Calculated properties

hexagonal LiSrSb (P-6m2, No. 187), non-spin-polarized
functional: r2SCAN+rVV10
cell volume per atom: 28 Å³/atom
measured: LiSrSb (Pnma): volume 27.29 Å³/atom (diffraction)

hexagonal ScAl3C3 (P6_3/mmc, No. 194)
functional: r²SCAN
cell volume per atom: 12 Å³/atom
measured: volume 11.68 Å³/atom (diffraction)

tetragonal SrMgSi (P4/nmm, No. 129)
functional: r²SCAN
cell volume per atom: 26 Å³/atom

orthorhombic Rb3Pt4In3 (Cmmm, No. 65)
functional: r²SCAN
cell volume per atom: 28 Å³/atom

NaLi(BF4)2 (P21/c)
functional: r2SCAN0
cell volume per atom: 11 Å³/atom

orthorhombic tin dioxide (SnO2) (Cmmm, No. 65)
functional: HSE06
cell volume per atom: 13 Å³/atom
measured: SnO2 (P42/mnm): volume 11.92 Å³/atom (diffraction)

monoclinic RbCrTi4O10 (Cm, No. 8)
functional: r²SCAN
cell volume per atom: 13 Å³/atom

AgLa4BiO4 (Cmmm)
functional: GGA-PBE
cell volume per atom: 23 Å³/atom

tetragonal K6TiTe4 (P4_2/nmc, No. 137)
functional: r²SCAN
cell volume per atom: 43 Å³/atom

monoclinic potassium tetrafluorocuprate(II) (K2CuF4) (P2_1/c, No. 14)
functional: r2SCAN+rVV10
cell volume per atom: 16 Å³/atom
measured: K2CuF4 (I4/mmm): volume 15.64 Å³/atom (diffraction)

orthorhombic Cs2AuP (Cmcm, No. 63)
functional: r2SCAN+rVV10
cell volume per atom: 34 Å³/atom

tetragonal chromium tantalate (CrTaO4) (I4_1md, No. 109)
functional: r2SCAN+U
cell volume per atom: 11 Å³/atom

Cu2InAlTe4 (I-4)
functional: r2SCAN+rVV10
cell volume per atom: 28 Å³/atom

tetragonal TbOs2Si2 (I4/mmm, No. 139)
functional: GGA-PBE
cell volume per atom: 17 Å³/atom
measured: volume 16.62 Å³/atom (diffraction)

hexagonal perovskite rubidium nickel chloride
functional: r2SCAN+U
cell volume per atom: 25 Å³/atom
measured: volume 24.74 Å³/atom (diffraction)

hexagonal CaCdGe (P6_3mc, No. 186)
functional: GGA-PBE
cell volume per atom: 24 Å³/atom

cubic TbPd4In3 (Im-3m, No. 229)
functional: GGA-PBE
cell volume per atom: 19 Å³/atom

Na3GdO3 (Pmmm)
functional: r²SCAN
cell volume per atom: 15 Å³/atom

trigonal LuGaWO6 (P312, No. 149)
functional: r2SCAN+rVV10
cell volume per atom: 12 Å³/atom

triclinic Co2SbO5 (P1, No. 1)
functional: r2SCAN+U
cell volume per atom: 13 Å³/atom

KSbF4 (P-421m)
functional: r2SCAN+rVV10
cell volume per atom: 18 Å³/atom
measured: KSbF4 (Pmmn): volume 17.79 Å³/atom (diffraction)

orthorhombic Ti3NbCo2 (Fmm2, No. 42)
functional: GGA-PBE
cell volume per atom: 15 Å³/atom

tetragonal Zr3Ni4Sb4 (I-42m, No. 121)
functional: r²SCAN
cell volume per atom: 20 Å³/atom

tetragonal BaHg2Sn2 (I4/mmm, No. 139)
functional: r²SCAN
cell volume per atom: 30 Å³/atom